Simulation summary

RPBE run on LaNiAl (space group Pnma), (101) surface finished: ΔE_ads of undissociated N2 at the RPBE level = -0.73 eV
r2SCAN meta-GGA run on ScTi4C5 (space group I4/m) finished: modulus of elasticity in shear = 161 GPa, E = 393 GPa
HSE06 hybrid DFT run on Ba3Pb2O7 (space group P42/mnm) finished: calculated band gap = 1.4 eV
r2SCAN meta-GGA run on TiWC2 (space group P63/mmc), (20-21) facet finished: surface energy σ = 3.2 J m⁻²
r2SCAN meta-GGA run on Ca2CrN3 (space group P-1) finished: volume = 14 A^3/atom; vs experiment: volume 13.78 Å³/atom (173 K, diffraction)
DFT (PBEsol) run on CaLaCo2Al4 (space group P21/m) finished: compression modulus = 71 GPa
r2SCAN meta-GGA run on DyOCl (space group R-3m) finished: volume = 20 A^3/atom
r2SCAN+rVV10 run on LaNbO4 (space group C2/c) finished: volume = 14 A^3/atom
r2SCAN+rVV10 run on Rh3Pt3Sn2Bi4 (space group P-3m1), neutral Pt vacancy, Pt-rich finished: E_form = 1.0 eV
r2SCAN+D4 run on Fr3SbTe3 (space group C2/c) finished: volume = 49 A^3/atom
r2SCAN meta-GGA run on Ca3Cu2 (space group R-3) finished: net magnetization = 0.0 μB per atom
r2SCAN meta-GGA run on Li6GaAl(O2)8 (space group C2/m) finished: net magnetization = 0.2 μB per atom
r2SCAN meta-GGA run on KSnAs (space group P63mc), elements: metals finished: E_form of the lowest-energy stoichiometric antisite pair = 1.17 eV
DFT (PBEsol) run on Pr3Si2B15 (space group Pmma) (remark: 4f moments left out) finished: net magnetization = 0.0 μB per atom
r2SCAN meta-GGA run on CePmN2 (space group R-3m) finished: modulus of elasticity in shear = 92 GPa, E = 226 GPa
r2SCAN meta-GGA run on NaLa2Zr3 (space group P-3m1) finished: net magnetization = 0.0 μB per atom
DFT (PBEsol) run on BaSc5Ru4 (space group P4/nmm) finished: density = 5.70 g/cm³, decomposition energy (negative if stable) = 49 meV per atom, electronic density of states at the Fermi level N(E_F) = 0.81 per eV per atom
r2SCAN meta-GGA run on Dy2NiSn6 (space group Cmmm), H_i (remark: 4f moments left out) finished: H–host binding energy for a single guest atom = -0.34 eV, effective volume of one added hydrogen atom = 2.4 Å³, difference in total cell magnetic moment (with minus without one interstitial H atom) = 0.00 μ_B
RPBE run on Sr16Hf15TeO48 (space group P1), compare: mixture finished: GGA-RPBE atomic volume = 14.41 A^3/atom, energy of formation E_f at the RPBE level = -3.045 eV per atom
r2SCAN+rVV10, against HSE06's band edges run on PbGa3Te3I2 (space group P3m1), H_i finished: E_C − E_D = 0.73 eV, acceptor level above the VBM = 0.33 eV, deepest defect level measured from the nearest band edge = 0.33 eV, ΔE_form(H_i, q = +1) at the VBM = 1.26 eV
r2SCAN meta-GGA run on MgBeSi2N4 (space group Pc) finished: electron band mass = 0.51 m_0
r2SCAN+rVV10 run on HgZn2(SH)S2Cl (space group P21/m), (001) facet (remark: about 1.1 eV less on a face of like energy) finished: semilocal IP = 6.92 eV, depth of the conduction band minimum below the vacuum level in semilocal DFT = 5.01 eV
r2SCAN meta-GGA run on Mg2As2O7 (space group C2) finished: density = 3.97 g/cm³, atomization energy per atom = 4.69 eV per atom; vs experiment: Mg2As2O7 (thortveitite type, C2/m): density 4.004 g/cm³ (X-ray density)
r2SCAN meta-GGA run on BaPd (space group Cmcm) finished: density = 6.61 g/cm³, atomization energy per atom = 3.65 eV per atom, electronic density of states at the Fermi level N(E_F) = 0.139 per eV per atom
r2SCAN+U run on CuCrO2 (space group R-3m) finished: volume = 11 A^3/atom; vs experiment: volume 10.91 Å³/atom (diffraction)
r2SCAN meta-GGA run on Cu2Mo4O13 (space group P-1), (010) facet finished: surface energy σ = 0.2 J m⁻²
r2SCAN meta-GGA run on Bi4O5F2 (space group P21) finished: self-trapped hole level depth = 1.55 eV, STH binding energy = 0.63 eV
r2SCAN meta-GGA run on Ca3Y2GeS4 (space group Cm), (010) facet finished: surface energy σ = 0.6 J m⁻²
r2SCAN meta-GGA run on Co2Ni2Cu (space group I4/mmm) finished: modulus of elasticity in shear = 94 GPa, E = 244 GPa
HSE06 hybrid DFT run on Ca6IrCu5As6 (space group P-62m) finished: net magnetization = 0.0 μB per atom
r2SCAN meta-GGA run on NaTa11B4Bi2 (space group Pmmm) finished: volume = 16 A^3/atom
r2SCAN meta-GGA run on Zr4Hg2C3 (space group P-3m1) finished: volume = 16 A^3/atom